Simulation summary

With SOGGA, we obtain for tantalum-site tungsten (W_Ta) in TaCaNO2 in I4/mcm, tetragonal (substitution level 1/8) (remark: doubtful) a calculated largest energy gap near the Fermi level of 0.728 eV. In experiments on undoped TaCaNO2 (orthorhombic perovskite, Pnma), the band gap is 2.4 eV (powder, diffuse reflectance). With LDA, we obtain for a freestanding sheet of La2GeI2 a calculated largest energy gap near the Fermi level of 0.271 eV and a calculated E_LUMO − E_HOMO of 0.271 eV. Calculations on phosphorus-site sulfur (S_P) (site 3 of 4) in Al3Ga2P4Sb in Imm2, orthorhombic (substitution level 1/12) with HSE06 yield a calculated largest energy gap near the Fermi level of 1.129 eV and a calculated E_LUMO − E_HOMO of 0.000 eV. With DD-r²SCANH, we obtain for a neutral Se vacancy in K2Na2SSe in P4mm (48-atom cell) (remark: doubtful) a calculated largest energy gap near the Fermi level of 2.372 eV. With HSE03, we obtain for KCeSiS4 in P21 (remark: doubtful) a calculated largest energy gap near the Fermi level of 2.898 eV. When it is measured, the band gap is 2.68 eV (powder, diffuse reflectance). With HSE06, we obtain for rubidium-site thallium (Tl_Rb) (site 1 of 2) in InRb3I4 in Cmmm, orthorhombic (substitution level 1/12) a calculated largest energy gap near the Fermi level of 3.613 eV and a calculated E_LUMO − E_HOMO of 3.613 eV. Calculations on GaIn2N3 in C222_1, orthorhombic with EV93 yield a calculated largest energy gap near the Fermi level of 0.381 eV and a calculated E_LUMO − E_HOMO of 0.381 eV. With DD-r²SCANH, we obtain for PbBiVO5 in P-1 a calculated largest energy gap near the Fermi level of 4.705 eV and a calculated E_LUMO − E_HOMO of 4.705 eV.